Calculated properties

Calculations on Ag₆InSn (Pmm2, no. 25) (+1% equibiaxial strain in (100)) with PBEsol yield a density of states within about 0.2 eV of the Fermi energy of 0.305 states/eV per atom.

With r2SCAN, we obtain for MoCo₂Al (Fm3̄m, no. 225) (-3% strain applied along the [001] axis) a density of states within about 0.2 eV of the Fermi energy of 0.532 states/eV per atom, a ⟨v_F⟩ of 3.224 10⁵ m/s, a spin polarisation of the electronic states near the Fermi level of 91.63 % and a maximum atom-resolved spin moment of 1.318 μ_B.

Calculations on NaAgO (P4/mmm) with LDA (remark: doubtful) yield a density of states within about 0.2 eV of the Fermi energy of 0.098 states/eV per atom.

Calculations on PbGeCS (P3m1) with rev-vdW-DF2 yield a density of states within about 0.2 eV of the Fermi energy of 0.498 states/eV per atom and a ⟨v_F⟩ of 5.316 10⁵ m/s.

Calculations on Zr3CN2 (Immm) with PBEsol yield a density of states within about 0.2 eV of the Fermi energy of 0.286 states/eV per atom.

Calculations on zirconium(III) nitride (P6₃/mmc, no. 194) (starting from the P3̄m1 structure) with LAK yield a density of states within about 0.2 eV of the Fermi energy of 0.272 states/eV per atom and a relative energy (rocksalt phase = 0) of 39.32 meV atom⁻¹.

With PBEsol, we obtain for Ti₂CrC₂N (I4mm, no. 107) a density of states within about 0.2 eV of the Fermi energy of 0.546 states/eV per atom, a spin polarisation of the electronic states near the Fermi level of 25.11 % and a maximum atom-resolved spin moment of 1.301 μ_B.

With PBEsol, we obtain for Zr₂VRu₃Si₃ (Amm2, no. 38) (+1.5% strain applied along the [001] axis) a density of states within about 0.2 eV of the Fermi energy of 0.646 states/eV per atom, a spin polarisation of the electronic states near the Fermi level of 10.75 %, an E(ε) − E(0) of 2.680 meV atom⁻¹ and a uniaxial stress (tension positive) of 3.751 GPa.

With r2SCAN, we obtain for GeSb₂Se₄ (R3̄m, no. 166) (under biaxial strain of +1.5% in the (0001) plane, other dimensions fixed) (remark: doubtful) a density of states within about 0.2 eV of the Fermi energy of 0.332 states/eV per atom.

Measurements on Ti (P63/mmc) find a shear modulus of 43 GPa (approximate), a Young's modulus of 116 GPa (ultrasonic pulse-echo), a C11 of 162.4 GPa (hcp, single crystal, 298 K) and a C12 of 93 GPa (hexagonal, single crystal). Calculations on hcp titanium with r2SCAN yield a density of states within about 0.2 eV of the Fermi energy of 0.908 states/eV per atom, a ⟨v_F⟩ of 3.146 10⁵ m/s, a Hill-averaged shear modulus G_H of 56.11 GPa, a Hill Young's modulus E_H of 145.6 GPa, an elastic stiffness constant C11 of 197.9 GPa and an elastic stiffness constant C12 of 82.94 GPa.

Calculations on Ba₂AlVO₆ (P4/mmm, no. 123) with PBE yield a density of states within about 0.2 eV of the Fermi energy of 0.106 states/eV per atom.

With rev-vdW-DF2, we obtain for HfMoTe4 (P-6m2) (on the lattice of TiMoTe4) a density of states within about 0.2 eV of the Fermi energy of 0.331 states/eV per atom.

With LDA, we obtain for D019 Ti₃Sn (P6₃/mmc, no. 194) a density of states within about 0.2 eV of the Fermi energy of 1.041 states/eV per atom.

With PBE, we obtain for In₂Ga₂P₃Sb (Pm, no. 6) (lattice fixed to that of In₂Ga₂As₃Sb) (remark: doubtful) a density of states within about 0.2 eV of the Fermi energy of 0.013 states/eV per atom.

With revPBE, we obtain for HfSiO (P4/nmm, no. 129) (remark: doubtful) a density of states within about 0.2 eV of the Fermi energy of 0.158 states/eV per atom.

Calculations on ScBSb₂ (Pmma, no. 51) with LDA yield a density of states within about 0.2 eV of the Fermi energy of 0.768 states/eV per atom.